RPBE predicts that As2 Mn1 O6 (P$\bar{3}$1m) has a cell volume per atom of 11.4 Å³ per atom.

DFT (PBEsol) gives Nb1 O5 Ta1 (P2$_{1}$/m) a shortest Ta nearest-neighbour distance of 1.874 Å and a longest center-to-vertex distance in the Ta coordination polyhedron of 2.194 Å.

SCAN gives Mo1 N2 W1 (P6$_{3}$/mmc) a computed energy band gap of 0.00 eV.

DFT (PBEsol) predicts that rock-salt ZrC (Fm-3m) has a density of states N(E) averaged over approximately E$_{F}$ ± 0.2 eV of 0.153 states/eV per atom, an average Fermi velocity of 5.637 10⁵ m/s, a polycrystalline shear modulus in the Voigt-Reuss-Hill approximation of 172.9 GPa, a VRH Young's modulus of 417.4 GPa, an elastic tensor component C$_{11}$ of 504.5 GPa and an elastic tensor component C$_{12}$ of 104.0 GPa. Measurements on it find a shear modulus of 166 GPa (polycrystal, 298 K), a Young's modulus of 390 GPa (cubic, 300 to 700 K), a C11 of 472 GPa (rock salt, single crystal) and a C12 of 98.7 GPa (rock salt, single crystal).

HSE06@PBE predicts that Se3 Te1 Zn4 (Cm) (+1% strain applied along the [010] axis) has a computed energy band gap of 1.70 eV.

revPBE gives Mn2FeO3 (P-3m1) a density of states N(E) averaged over approximately E$_{F}$ ± 0.4 eV of 0.367 states/eV per atom and a largest single-site spin moment (m$_{max}$) of 4.330 μB.

DFT (r2SCAN) predicts that Fe1 Mn1 Pt6 (P4/mmm) ((100) biaxial strain, ε = +1.5%) (remark: doubtful: it includes the strain energy of another functional's geometry) has an E(ε) − E(0) of -1.835 meV atom⁻¹.

SevenNet-0 (machine-learned potential) predicts that Bi1 O3 Sc1 (R3m) (external pressure of 5 GPa) has an enthalpy difference with respect to the R3c structure of 61.57 meV atom⁻¹.

DFT (r2SCAN) predicts that rutile WO$_{2}$ has a cell volume per atom of 11.1 Å³ per atom. In experiments on WO2 (P21/c), the volume is 11.09 Å³/atom (diffraction).

DFT (PBEsol) predicts that Zn3Al2Ge3N8 (Cmm2) (+1.5% biaxial strain in the (001) plane) has a longest center-to-vertex distance in the Al coordination polyhedron of 2.012 Å and an out-of-plane strain normal to (001) of -2.031 %.

DFT (PBE) predicts that Ag2 K3 O2 Rb3 (P$\bar{4}$m2) has a cell volume per atom of 34.0 Å³ per atom.

PBE+D3(BJ) gives As2 Se1 Te2 (R3m) (remark: without LO-TO splitting) a highest Γ-point phonon frequency of 209 1/cm.

MACE-MPA-0+D3(BJ) (machine-learned potential) gives Cd1 Hg2 Te4 Zn1 (Pmm2) (-1.2% strain applied along the [001] axis) an E(ε) − E(0) of 0.307 meV atom⁻¹ and a σ$_{uniaxial}$ (tensile > 0) of -0.240 GPa.

MACE-MPA-0+D3(BJ) (machine-learned potential) predicts that Al1 Ba2 O6 Ta1 (Fm$\bar{3}$m) has a cell volume per atom of 12.8 Å³ per atom.

PET-OMat-S (machine-learned potential) gives Al4 Cu1 Ru1 (P4/mmm) an enthalpy of formation of -0.26 eV/atom.

DFT (r2SCAN) predicts that CoNi6O8 (I4/mmm) has a net magnetic moment μ of 0.00 μ_B/atom.

DFT (PBE) predicts that an atomically thin sheet of Bi1 Sb3 Se2 Te4 has a computed smallest valence-to-conduction band gap at the same k-point of 0.976 eV.

HSE06+D3(BJ)-ATM gives Al1 F4 K1 (I$\bar{4}$m2) (+3% shear deformation between [100] and [001]) a computed energy band gap of 8.61 eV.

PET-OMat-S (machine-learned potential) predicts that In2Te5 (I4/m) (remark: without LO-TO splitting) has a highest Γ-point phonon frequency of 179 1/cm.

DFT (PBE) gives Cr1 Mn1 Te2 (P4/mmm) a lattice parameter a of 4.065 Å, a length of lattice vector c of 5.753 Å, a crystal density of 6.325 g cm⁻³ and an average nearest-neighbour interatomic distance of 2.874 Å.

DFT (PBE) predicts that Ge2 O6 Ti1 Zr1 (R3m) has a hole effective mass (harmonic mean over directions) of 1.418 m_e.

SevenNet-0 (machine-learned potential) gives Mn5 Pd3 Pt2 (P2/m) ((010) biaxial strain, ε = +2.4%) an E(ε) − E(0) of 6.771 meV atom⁻¹ and an average in-plane normal stress (+ tensile, − compressive) of 3.202 GPa.

DFT (r2SCAN) gives hexagonal NiSe (external pressure of 5 GPa) a density of states N(E) averaged over approximately E$_{F}$ ± 0.2 eV of 0.611 states/eV per atom and an average Fermi velocity of 4.187 10⁵ m/s.

hybrid DFT (HSE06) gives Ge1 Mg2 O6 Ti1 (R3) a computed smallest valence-to-conduction band gap at the same k-point of 5.144 eV.

DFT (PBE) gives O1 Se1 Zr1 (I$\bar{4}$m2) (keeping the ZrOS lattice) a density of states N(E) averaged over approximately E$_{F}$ ± 0.2 eV of 0.075 states/eV per atom.

PBE+U gives Ca1 O9 V4 (P4/n) an enthalpy of formation of -2.64 eV/atom.

DFT (PBE) predicts that a sheet of In2TaNbP4I4 (on the lattice of In2TaNbP4Br4) (remark: doubtful) has an electron affinity χ of 4.98 eV.

MACE-MPA-0 (machine-learned potential) gives Ca1 O7 Sr2 Ti2 (I4mm) (+2.25% shear deformation between [001] and [110]) (remark: doubtful: the cells may differ in a second way, such as a distortion that only some of them made, so their differences needn't come from the stated change) an E(ε) − E(0) of 0.603 meV atom⁻¹ and a stress in shear of 1.351 GPa.

DFT (PBE) predicts that Ir2 O5 Pb2 (P4/mmm) has a density of states N(E) averaged over approximately E$_{F}$ ± 0.2 eV of 0.813 states/eV per atom, a spin polarization around the Fermi energy of -6.96 % and a largest single-site spin moment (m$_{max}$) of 0.388 μB.

DFT (PBEsol) predicts that B1 In1 N2 (R3m) has a lattice parameter a of 3.044 Å, a length of lattice vector c of 15.50 Å, a crystal density of 6.154 g cm⁻³, an average nearest-neighbour interatomic distance of 1.699 Å, a shortest N nearest-neighbour distance of 1.451 Å and a longest center-to-vertex distance in the N coordination polyhedron of 1.834 Å.

DFT (PBE) gives KScO2 (R-3m) (-1.6% biaxial strain in the (0001) plane) (remark: without LO-TO splitting) a highest Γ-point phonon frequency of 522 1/cm.

DFT (PBEsol) gives Ag1 Co1 (Pm$\bar{3}$m) (remark: doubtful) an average Fermi velocity of 3.027 10⁵ m/s.